Simulation summary

compound	space group	case	theory	remark	bulk modulus B0 [GPa]	expt.
CV2	P-3m1	-	PET-MAD-S 1.6 (machine-learned potential)	-	213	-
CdSc₂O₄	I-4, No. 82	-	SevenNet-l3i5 (machine-learned potential)	-	68	-
InGa₂AsBi₂	Cm, No. 8	-	PET-OMAD-S (machine-learned potential)	-	43	-
Cd3Be3S5Se	P3m1	-	DFT (PBEsol)	-	69	-
L12 PdAu3	Pm-3m	-	DFT (PBE)	-	148	-
TiZn₂	Fd-3m, No. 227	-	DFT-LDA	-	150	-
BiRuAl2O6	R3	-	SevenNet-l3i5 (machine-learned potential)	-	163	-
MnCo₃	P4/mmm, No. 123	-	PET-OMat-S (machine-learned potential)	-	148	-
K₄SnTe₄	P-43m, No. 215	-	SevenNet-0 (machine-learned potential)	-	9	-
TaW₃S₈	Pmm2, No. 25	-	GFN1-xTB (tight binding)	-	63	-
ordered ZnS₀.₂Se₀.₄Te₀.₄	R3m, No. 160	-	Stillinger-Weber (force field)	-	87	-
RbCSeF3	P21/c	-	DFT (PBEsol)	-	9	-
ordered GaSe₀.₆₂₅S₀.₃₇₅	P3m1, No. 156	-	SevenNet-0+D3(BJ) (machine-learned potential)	-	27	-
rock-salt vanadium carbide	-	-	DFT (r2SCAN)	-	322	-
zinc chromite (ZnCr₂O₄)	I4₁/amd, No. 141	-	PET-OMat-S (machine-learned potential)	doubtful	172	ZnCr2O4 (spinel, Fd-3m): bulk modulus 183.1 GPa
ordered ZnS₀.₇₅Te₀.₂₅	P3m1, No. 156	-	Stillinger-Weber (force field)	-	107	-
ordered In₀.₅Ga₀.₅P	P3m1, No. 156	-	GFN1-xTB (tight binding)	-	71	-
InLa	Pm-3m	on the lattice of ThLa	DFT (PBEsol)	-	39	-
L12 PtPd3	Pm-3m	on the lattice of MnPd3	PET-OMat-S (machine-learned potential)	-	195	-
CdCo₃O₄	Pm, No. 6	-	CHGNet 0.3.0 (machine-learned potential)	not the ground state	91	-
ErYInCd	F-43m, No. 216	-	PET-OMat-S (machine-learned potential)	-	57	-
aluminum niobate (AlNbO₄)	I-4m2, No. 119	-	DFT (PBEsol)	-	185	-
CuPt-ordered In₀.₅Ga₀.₅As	R3m, No. 160	-	DFT (PBE)	-	54	-
hcp potassium	-	-	MACE-MPA-0 (machine-learned potential)	-	3	K (bcc, Im-3m): bulk modulus 3.2 GPa (298 K)
lithium metaarsenite (LiAsO₂)	R-3m, No. 166	-	PBE+D3(BJ)	-	102	-
L12 Pd₃Sn	-	-	DFT (PBE)	-	150	-
MnFeCo	Fmm2, No. 42	-	MACE-MPA-0 (machine-learned potential)	-	95	-
NiSb₃	Im-3, No. 204	-	SevenNet-0 (machine-learned potential)	-	76	-
B1 tantalum carbide	-	-	DFT-LDA	-	361	bulk modulus 344 GPa (room-temperature experiment of Brown et al. 1966)
beta-mercury sulfide	-	on the lattice of CdS	DFT (PBEsol)	-	71	HgS (P3221): bulk modulus 19.4 GPa (powder, high-pressure X-ray diffraction to 20 GPa)
Zn5S2SeTe2	I-4m2	-	Stillinger-Weber (force field)	-	86	-
WNi₂Al	Fm-3m, No. 225	-	EAM (force field)	-	151	-